Calculated properties

Measurements on KYS2 (R-3m) find a volume of 25.54 Å³/atom (293 K, diffraction). We ran LDA on KYS$_2$ [P$\bar{3}$m1] and found that its volume is 24.6 Å³/atom.
We ran TM on ScGaAlN$_3$ [P3m1] ((0001)-plane biaxial strain: +1.5%) and found that its energy relative to the unstrained cell is 6.818 meV/atom and its mean in-plane stress, positive in tension is 7.809 GPa.
In the lab, unstrained ZrGeO4 (I41/a) shows a volume of 10.41 Å³/atom (diffraction). We ran r²SCAN on ZrGeO$_4$ [Cmmm] ((001)-plane biaxial strain: +3%) and found that its volume is 11.6 Å³/atom.
When Fe$_2$CuPt [P4/mmm] is calculated with GGA-PBEsol, the density of states within about 0.4 eV of the Fermi level is 0.707 states/eV per atom, the spin polarisation near the Fermi level is -42.27 %, the highest zone-centre vibration of the computed cell is 272.6 cm⁻¹ and the largest spin moment on one atom is 2.819 μB.
Experiment gives NbAu2 (P6/mmm) at ambient pressure a volume of 16.89 Å³/atom (diffraction). We ran PET-OMAD-S (machine-learned potential) on NbAu$_2$ [P6/mmm] (under 12 GPa) and found that its volume is 15.9 Å³/atom.
When KAgC2 (P4/mmm) is measured, the highest zone-centre phonon is 1963 cm⁻¹ (Raman). We ran GGA-PBEsol on KAgC$_2$ [P4$_2$/mmc] (remark: without LO-TO splitting) and found that its top optical phonon is 2002 cm-1.
When sulvanite-type Cu3VTe4 [P-43m] is calculated with r²SCAN, the bulk modulus is 34 GPa.
When MgPt$_6$Cu [Fm$\bar{3}$m] is calculated with r²SCAN (remark: doubtful), the density of states within about 0.2 eV of the Fermi level is 0.770 states/eV per atom.
We ran MACE-MPA-0+D3(BJ) (machine-learned potential) on AsTaO$_4$ [I4$_1$/a] and found that its energy of formation is -2.14 eV/atom.
We ran HSE on MgCd$_3$S$_3$Se [P3m1] (under 3 GPa) and found that its theoretical smallest direct gap is 2.104 eV.
When Fe$_2$Pt$_3$Mn [C2/m] is calculated with GGA-PBEsol (remark: not the ground state), the net moment is 1.68 μB/atom.
We ran GGA-PBEsol on Al$_6$N$_5$P [P31m] (remark: doubtful) and found that its hole mass (harmonic mean over directions) is 0.814 m_e.